DFT results

Ba8ZrNb19O36 in P4/mmm by r2SCAN => computed E_gap 0.00 eV
tetragonal Fe₄Ir in #87 by r2SCAN => computed E_gap 0.00 eV
Ge2SeS in P21/m by HSE06 with spin-orbit coupling => computed E_gap 1.53 eV; vs experiment: Ge2SeS (alloy, Pnma): band gap = 1.28 eV (optical absorption)
BaCaPb in Pnma by HSE06+D3 => computed E_gap 0.54 eV
Ag2S in Cmcm by HSE06 => computed E_gap 2.09 eV; vs experiment: Ag2S (α): band gap = 0.9 eV (bulk, approximate)
orthorhombic Tl₂PbO₄ in #62 by HSE06 => computed E_gap 2.10 eV
tetragonal Ag₂GaAlS₄ in #82 by HSE06 => computed E_gap 2.70 eV
cubic MgZn₃S₄ in #215 by HSEsol => computed E_gap 3.50 eV; vs experiment: Zn0.75Mg0.25S (alloy, P63mc): band gap = 3.95 eV (film, 300 K, optical transmission)